{"compound": "SnSTe", "space_group": "R3m", "method": "HSE06", "electronic DOS in a window of about ±0.4 eV centered on the Fermi energy [states/eV per atom]": 0.151}
{"compound": "Ga3PdPt2Mg3", "space_group": "P-62m", "method": "HSE06", "electronic DOS in a window of about ±0.2 eV centered on the Fermi energy [states/eV per atom]": 0.315}
{"compound": "ordered Cd0.8Zn0.2Se0.2Te0.8", "space_group": "Cm", "system": "point defect Al_{Cd} (site 3 of 4), 8.33% Al", "method": "r2SCAN", "a-axis lattice constant [angstrom]": 14.87, "b-axis length [angstrom]": 4.526, "lattice parameter c [angstrom]": 11.04, "doped-site bond distance d_avg, averaged over the 4 nearest neighbours [angstrom]": 2.662, "ΔV_atom/V_atom [%]": 0.120}
{"compound": "Pt3ZrSe5Te3", "space_group": "P3m1", "system": "point defect S_{Se} (site 5 of 5), 1 in 15", "method": "rVV10", "substitution energy E_sub [eV]": -0.51}
{"compound": "TiKPSe5(001) surface", "space_group": "C2/m", "system": "13.1 Å film", "method": "HSE06", "CBM depth below vacuum [eV]": 4.24}
{"compound": "åkermanite-type CuSr2Si2O7", "method": "PBEsol+SOC", "maximum local spin moment [Bohr magnetons]": 0.621, "largest orbital moment magnitude on any atom [Bohr magnetons]": 0.155}
{"compound": "CsCl-type InY", "system": "point defect Ta_{Y}, 1 in 16", "method": "PBEsol", "electronic DOS in a window of about ±0.4 eV centered on the Fermi energy [states/eV per atom]": 0.673}
{"compound": "gamma-TeO2", "system": "point defect Co_{Te}, 1 in 8", "method": "r²SCAN+rVV10", "calculated occupied-unoccupied gap [eV]": 0.998}
{"compound": "Ga2AlN3(100) surface", "space_group": "Cmc21", "system": "4.7 Å film", "method": "HSE06@PBE", "calculated direct band gap [eV]": 2.690, "expt.": "Ga2AlN3 (alloy, P63mc): band gap 4.09 eV (film, photoluminescence peak)"}
{"compound": "rhombohedral Bi2Te3", "space_group": "R-3m", "system": "Si substituting for Bi, 1 in 14", "method": "r²SCAN+D3(BJ)", "a-axis lattice constant [angstrom]": 4.365, "lattice parameter c [angstrom]": 31.41, "doped-site bond distance d_avg, averaged over the 6 nearest neighbours [angstrom]": 3.006, "ΔV_atom/V_atom [%]": -1.929}
{"compound": "Ga4Mn3(0001) surface", "space_group": "R-3m", "system": "6.5 Å film", "method": "HISS", "calculated bandgap [eV]": 0.00}
{"compound": "TiZr2NaF11", "space_group": "C2/m", "system": "point defect V_{F}[0] (site 2 of 5), 30-atom cell", "method": "HSEsol", "calculated largest E_g near the Fermi energy [eV]": 5.829, "calculated occupied-unoccupied gap [eV]": 1.014, "total magnetic moment per cell [Bohr magnetons]": 3, "maximum local spin moment [Bohr magnetons]": 1.660}
{"compound": "CdSr2PAs", "space_group": "Cmc21", "method": "BEEF-vdW", "remark": "doubtful: it includes the strain energy of another functional's geometry", "ΔE_f [eV/atom]": -0.95}
{"compound": "Hf3Rh2In3", "space_group": "P31m", "system": "Ga substituting for In, 1 in 18", "method": "r2SCAN", "substitution energy E_sub [eV]": -0.12}
{"compound": "PdMo2V3", "space_group": "P4/mmm", "method": "PET-OMat-S (machine-learned potential)", "cell volume per atom [Å³ per atom]": 14.6}
{"compound": "nordenskiöldine (CaB2SnO6)", "system": "point defect V_{Ca}[0], 40-atom cell", "method": "r²SCAN0", "calculated largest E_g near the Fermi energy [eV]": 5.427, "calculated occupied-unoccupied gap [eV]": 0.553, "total magnetic moment per cell [Bohr magnetons]": 2, "maximum local spin moment [Bohr magnetons]": 0.216}